GGA-PBE run on ordered Ba₀.₅Sr₀.₅HfO₃ (space group Cmmm, No. 65), neutral O self-interstitial, 30-atom supercell, referenced to the pure elements finished: defect formation energy = 2.77 eV
Stillinger-Weber (force field) run on Cd1 Hg2 Te3 (010) surface (space group Imm2, No. 44), d_slab = 13.8 Å finished: γ_surf = 0.42 J m⁻²
GGA-PBE run on SnSiO4 (space group I-4), (100) surface, 8.0 Å film finished: E_vac − E_VBM = 8.37 eV
PET-OMat-S+D3(BJ) (machine-learned potential) run on ordered MgSn₀.₅Si₀.₅N₂ (100) surface (space group I-4, No. 82), d_slab = 4.7 Å finished: γ_surf = 1.82 J m⁻²
rSCAN run on As1 Ga3 P2 (11-20) surface (space group P3m1, No. 156), d_slab = 7.9 Å finished: computed electronic band gap = 1.48 eV
GGA-PBE run on Au1 Tl2 (space group I4/mcm, No. 140) finished: density of states N(E) averaged over approximately EF ± 0.4 eV = 0.441 states/eV per atom
r2SCAN meta-GGA run on PtPdSi2 (space group Pmn21), (010) surface, 11.1 Å film finished: density of states N(E) averaged over approximately EF ± 0.2 eV = 0.271 states/eV per atom
r2SCAN meta-GGA run on As1 Eu1 P1 Zn2 (11-20) surface (space group P3m1, No. 156), d_slab = 6.1 Å finished: vacuum work function = 3.41 eV
GGA-PBEsol run on K1 Li1 N2 Sn1 (space group P-4m2, No. 115), Ga at the Sn position, site fraction 1/6 finished: computed largest gap near EF = 0.534 eV, computed highest occupied to lowest unoccupied eigenvalue gap = 0.000 eV
GGA-PBEsol run on C5 Nb1 Ta2 Ti2 (space group R3m, No. 160), Hf at the Ta position (site 2 of 2), 25% Hf doping finished: density of states N(E) averaged over approximately EF ± 0.4 eV = 0.285 states/eV per atom
rSCAN run on Bi2 Se1 (space group P-3m1, No. 164), Fe at the Bi position (site 3 of 4), 12.5% Fe doping finished: density of states N(E) averaged over approximately EF ± 0.4 eV = 0.497 states/eV per atom, DOS spin polarization near EF = -13.82 %, total spin magnetic moment of the cell = 2.873 Bohr magnetons, largest local magnetic moment (spin contribution) = 2.865 Bohr magnetons
GGA-PBEsol run on Ag1 Cu2 Sn2 (100) surface (space group C2/m, No. 12), d_slab = 7.7 Å (remark: doubtful) finished: density of states N(E) averaged over approximately EF ± 0.2 eV = 0.319 states/eV per atom
GGA-PBEsol run on B2 Ga1 N3 (100) surface (space group Imm2, No. 44), d_slab = 6.8 Å finished: γ_surf = 1.81 J m⁻²
GGA-PBEsol run on Ge1 S1, neutral S vacancy in a sheet, 32-atom supercell, Ge-rich conditions (remark: doubtful: it includes the strain energy of another functional's geometry) finished: defect formation energy = 1.78 eV
rev-vdW-DF2 run on CdI2-type HfS₂ finished: mean atomic volume = 21.5 Å3/atom
r2SCAN meta-GGA run on Nb1 S2, neutral Nb vacancy in a sheet, supercell of 36 atoms (remark: doubtful) finished: density of states N(E) averaged over approximately EF ± 0.4 eV = 0.592 states/eV per atom
DFT-LDA run on β-Sn (space group I41/amd), (110) surface, 8.2 Å film finished: vacuum work function = 4.69 eV [experimental value: Sn (white tin, I41/amd): work function = 4.4 eV]
r2SCAN meta-GGA run on Ca1 Pd5 Se1 (space group P4/mmm, No. 123), Zn at the Ca position, site fraction 1/4 finished: substitutional energy = 0.90 eV
r2SCAN meta-GGA run on Li2 Pt1 (11-20) surface (space group P6/mmm, No. 191), d_slab = 10.4 Å finished: density of states N(E) averaged over approximately EF ± 0.2 eV = 0.229 states/eV per atom
DFT-LDA run on As2 Cu3 Pd1 (001) surface (space group P-4m2, No. 115), d_slab = 17.7 Å finished: mean nearest-neighbour distance = 2.486 angstrom, slab thickness between the outermost nuclei = 15.52 angstrom, smallest interatomic separation = 2.369 angstrom
MACE-MPA-0 (machine-learned potential) run on Au1 In2 Ni3 (100) surface (space group I4mm, No. 107), d_slab = 5.8 Å finished: γ_surf = 1.06 J m⁻²
HSE06+D3(BJ) run on ordered CdSe₀.₅Te₀.₅ (space group R3m, No. 160), -1.2% biaxial strain in the (0001) plane ({111} of the parent cubic lattice) finished: computed largest gap near EF = 1.039 eV, computed highest occupied to lowest unoccupied eigenvalue gap = 1.039 eV
GGA-PBE run on ordered Mo₀.₇₅W₀.₂₅Si₂ (010) surface (space group Immm, No. 71), d_slab = 11.7 Å finished: computed electronic band gap = 0.00 eV
HSE06@PBE run on Cd3 S1 Se1 Te1 (100) surface (space group Imm2, No. 44), d_slab = 6.6 Å finished: E_vac − E_VBM = 5.87 eV
GGA-PBE run on O3 Sr1 Ti1 (space group P4/mmm, No. 123), P at the O position (site 2 of 2), doped at 1 in 18, biaxially strained by +1% in the (001) plane finished: computed largest gap near EF = 0.331 eV, computed highest occupied to lowest unoccupied eigenvalue gap = 0.241 eV [experimental value: undoped O3 Sr1 Ti1 (perovskite): band gap = 3.2 eV (indirect, approximate)]
revTPSS run on anatase-type SnO₂, Bi at the Sn position, site fraction 1/10 (remark: doubtful: it includes the strain energy of another functional's geometry) finished: substitutional energy = 2.82 eV
PET-OMAD-S (machine-learned potential) run on HfTiSi4 (space group Amm2) finished: minimum optical phonon frequency ω_min at the Γ point (imaginary modes negative) = 152.3 cm-1
GGA-PBE run on Al4 F3 N3 (100) surface (space group C2, No. 5), d_slab = 16.4 Å finished: E_vac − E_VBM = 4.75 eV
DFT-LDA run on gamma-InSe (space group R3m, No. 160), 2D sheet, 2-layer finished: EA = 5.01 eV [experimental value: InSe (layered, R3m): electron affinity = 4.45 eV (few layers)]
optB88-vdW run on Ge2 Ni1 Pt1 (space group Pmn2₁, No. 31) (remark: doubtful: it includes the strain energy of another functional's geometry) finished: formation energy = -0.35 eV per atom
r2SCAN meta-GGA run on B2 Si1 V5 (space group Fmmm, No. 69) finished: cell parameter a = 8.135 angstrom, b-axis lattice constant = 8.137 angstrom, length of lattice vector c = 10.70 angstrom
DFT-LDA run on Al (111) surface, d_slab = 11.6 Å finished: computed electronic band gap = 0.00 eV [experimental value: bulk Al (Fm-3m): band gap = 0 eV (a metal, no gap)]